Simulation summary

Al4NbTi [F222] / PET-OMat-S (machine-learned potential) / average volume per atom: 16.7 A^3/atom
AgLi5O2S [P4/mmm], -1.5% uniaxial deformation along [100] / optB88-vdW / average volume per atom: 13.5 A^3/atom
NiAs-type molybdenum mononitride [P6_3/mmc], under 5 GPa pressure / PBE / D(E) averaged from about 0.2 eV below to about 0.2 eV above EF: 0.476 states/eV per atom / ⟨vF⟩: 6.852 10⁵ m/s
Na2SiMoO6 [R-3] / LAK (remark: doubtful) / conduction-band effective mass: 0.85 m_e
TlCsHBr [P4mm] / LDA (remark: without LO-TO splitting) / highest-frequency Γ mode without LO–TO splitting: 1098 cm^-1
B2 silver monofluoride, -2% isotropic strain within the (001) plane / LDA / energy relative to the unstrained structure: 4.133 meV atom⁻¹ / mean biaxial stress (tension positive): -2.730 GPa
cadmium metasilicate (CdSiO3) [R32] / r²SCAN / formation enthalpy: -2.03 eV/atom [lab value: CdSiO3 (phase not stated): formation enthalpy = -271.06 kcal/mol (298 K)]
Ir3La [R-3m] / PBEsol / average volume per atom: 18.1 A^3/atom
GeZr2TiO8 [C222] / PBEsol / average volume per atom: 12.6 A^3/atom
Mo3TaSe8 [P-6m2], -1.6% isotropic strain within the (0001) plane / PBE (remark: doubtful) / D(E) averaged from about 0.4 eV below to about 0.4 eV above EF: 0.215 states/eV per atom
Ga3BiSe2Te4 [R3m], in the unit cell of BiSb3Se2Te4 / optB88-vdW / D(E) averaged from about 0.2 eV below to about 0.2 eV above EF: 0.347 states/eV per atom
ordered Sc0.5Ga0.5N [R-3m], +0.5% isotropic strain within the (0001) plane / PBEsol / static k value: 47.4
boron nitride (BN), free-standing 2D crystal / PBE / E_vac − E_VBM: 5.93 eV
Ti2SiO6 [C2], -3% uniaxial strain along [001], other dimensions held / AM05 (remark: doubtful) / conduction-band effective mass: 1.59 m_e
SrKCO3F [P-6m2], -0.75% uniaxial deformation along [0001] / HSE06@PBE / computed minimum direct band gap: 6.023 eV [lab value: unstrained SrKCO3F (P-6m2): optical gap = 6.36 eV (single crystal, UV transmission cut-off wavelength)]
GeBi2S2Te2 [Imm2], at 1.5 GPa / PBE / maximum distance from S to its first-shell neighbors: 3.101 angstrom / (V − V0)/V0: -4.664 %
AlGa2N3 [P3m1], under 12 GPa pressure / GLLB-SC / orientationally averaged effective hole mass (harmonic average): 0.685 m_e
InGaAlN3 [Imm2], +2.4% biaxial strain in the (001) plane / HSE06@PBE / computed minimum direct band gap: 2.277 eV
Lu2FeLaO6 [Amm2] / PBE / max. atomic spin moment ms: 3.878 Bohr magnetons
BiRuO3 [R3c], +3% biaxial strain in the (0001) plane / PBEsol / strain component in the direction normal to (0001): -2.938 %
NiRuZrSi2 [I-4m2] / PBE / average volume per atom: 14.7 A^3/atom
ordered In0.75Al0.25N [C2/m] / r²SCAN / computed VBM–CBM gap: 1.15 eV
In3PAs2 [P3m1] / PET-OMat-S (machine-learned potential) / average volume per atom: 28.6 A^3/atom
Zn17La2 [R-3m] / PBEsol / D(E) averaged from about 0.4 eV below to about 0.4 eV above EF: 0.269 states/eV per atom
CsKCl2 [Cmcm] / PET-MAD-S 1.6 (machine-learned potential) / Voigt–Reuss–Hill shear modulus: 7.33 GPa / E_VRH: 19.01 GPa / ν_VRH: 0.297 / polycrystalline P-wave velocity: 3.003 km s⁻¹ / transverse sound velocity vt of the polycrystalline aggregate: 1.615 km s⁻¹ / Debye temperature from elastic wave velocities: 162.7 K
Al2BN3, sheet, +1% biaxial strain in its plane / PBEsol (remark: without LO-TO splitting) / highest-frequency Γ mode without LO–TO splitting: 1096 cm^-1
Hg3Se2Te [P-3m1] / r²SCAN / average volume per atom: 25.2 A^3/atom
AgBS2 [I-42d] / RPBE / average volume per atom: 16.9 A^3/atom
zincblende gallium bismuthide [F-43m], -0.5% uniaxial deformation along [110] / PET-OMAD-S (machine-learned potential) / average volume per atom: 31.6 A^3/atom
ordered Ge0.625Sn0.375 [Pm] / PBEsol / computed VBM–CBM gap: 0.00 eV
BiSbN2F2, free-standing 2D crystal / PBEsol / E_vac − E_VBM: 6.35 eV
ordered Ge0.8Sn0.2Se [R-3m] / MACE-MPA-0 (machine-learned potential) / formation enthalpy: -0.26 eV/atom